Computed values

Ba2ThZr4N8 (#166) by r2SCAN -> net spin moment 0.00 Bohr magnetons per atom
Ga2Te5 (digallium pentatelluride) (#87) by r2SCAN+rVV10 -> calculated bandgap 1.18 eV; vs lab value: Ga2Te5 (I4/m): smallest direct gap 1.36 eV (film, optical absorption corrected for scattering)
HfInGa2 (#139) by r2SCAN -> volume per atom 18.7 Å3/atom
CrHfO5 (#24) by r2SCAN+rVV10 -> heat of formation -2.47 eV per atom